Computed values

CMo₂N₃Ta₂ (P3m1) | DFT-PBEsol | lattice constant a 2.903 angstrom | c lattice constant 11.42 angstrom
ordered Hf₀.₅Zr₀.₅S₁.₅Se₀.₅ (P3m1) | r2SCAN+D3(BJ) | lattice constant a 3.673 angstrom | c lattice constant 11.88 angstrom
MnNiP (P6̄2m), point defect As_P (next to 6 Mn and 3 Ni), 1 out of 9 | DFT-PBEsol | lattice constant a 5.812 angstrom | c lattice constant 3.410 angstrom | mean distance between the dopant and its 9 nearest neighbours 2.431 angstrom | change in average atomic volume 1.331 %
LiInO2 (I41/amd), Mg substituting for Li, 10% Mg | DFT-PBEsol | lattice constant a 4.380 angstrom | c lattice constant 9.166 angstrom | mean distance between the dopant and its 4 nearest neighbours 2.099 angstrom | change in average atomic volume 0.769 %
zincite (OZn), point defect P_O, 1 out of 18 | DFT-PBEsol | lattice constant a 3.260 angstrom | c lattice constant 5.315 angstrom | mean distance between the dopant and its 4 nearest neighbours 2.239 angstrom | change in average atomic volume 3.110 %
eta-AuSn4 (Ccce) | DFT-r2SCAN | lattice constant a 6.590 angstrom | cell parameter along the b axis 11.92 angstrom | c lattice constant 6.489 angstrom | ρ_calc 8.754 g cm⁻³ | mean nearest-neighbour distance 2.894 angstrom | shortest interatomic distance 2.894 angstrom [measured: a = 6.547, b = 11.757, c = 6.496 Å (X-ray diffraction, on the paper's own axes); AuSn4 (η, PtSn4 type, Aea2): density = 9.2 g/cm³]
ordered PtGe₀.₅Si₀.₅ (Pmn2₁) | DFT-PBE | lattice constant a 3.661 angstrom | cell parameter along the b axis 5.802 angstrom | c lattice constant 6.071 angstrom | ρ_calc 12.64 g cm⁻³ | mean nearest-neighbour distance 2.479 angstrom | average distance from Pt to its 6 nearest neighbors 2.578 angstrom
Cu2NF (P-4m2) | DFT-r2SCAN | lattice constant a 2.893 angstrom | c lattice constant 5.546 angstrom